{"formula": "Li10Au3Zn4GaAl2As10", "sg": "C2", "case": "(10-1) surface", "xc": "r2SCAN", "ionization potential (IP) [eV]": 4.17}
{"formula": "Rb4NaLu3Ta2O12", "sg": "P2, #3", "xc": "r2SCANh, of the electrons alone, at long wavelengths", "optical anisotropy Δn": 0.153, "real part of the refractive index": 1.772}
{"formula": "barium copper gallium nitride Ba4CuGaN4", "sg": "Cmmm, #65", "case": "(100) face", "xc": "r2SCAN+rVV10", "work function φ [eV]": 2.07}
{"formula": "aluminum tungsten oxide AlWO3", "sg": "R3c, #161", "xc": "r2SCAN+U", "G [GPa]": 82, "modulus of elasticity in tension [GPa]": 217}
{"formula": "lanthanum aluminum telluride La3AlTe6", "sg": "Cmc2_1, #36", "case": "temperature: 900, bands: hse06, carriers: holes, doping: 19", "xc": "AMSET without the carriers' screening of phonons (r2SCAN's bands fitted to HSE06's, with spin-orbit coupling)", "thermoelectric power from AMSET for 10¹⁹ holes/cm³ at 900 K [uV/K]": 475, "AMSET-calculated p-type power factor maximized over carrier concentration at 900 K [μW/(cm K²)]": 3.3, "(S²σ)_max for hole doping along the highest-PF axis (AMSET, T = 900 K) [μW/(cm K²)]": 3.7, "AMSET p-type PF_best/PF_worst at 900 K and the optimal doping for the best axis": 1.3, "p-type zT_max at 900 K for an assumed κ_lat": 0.27}
{"formula": "cobalt chromium tungsten oxide CoCrWO6", "sg": "P312, #149", "xc": "r2SCAN", "G [GPa]": 155, "modulus of elasticity in tension [GPa]": 391}
{"formula": "zinc scandium nitride ZnSc3N2", "sg": "P6_3/mmc, #194", "xc": "r2SCAN", "G [GPa]": 63, "modulus of elasticity in tension [GPa]": 162}
{"formula": "NiAs-type MgTe", "sg": "P63/mmc", "xc": "HSEsol", "volume per atom [Å³/atom]": 25.6, "experiment": "MgTe (P63mc): volume 33.00 Å³/atom (diffraction)"}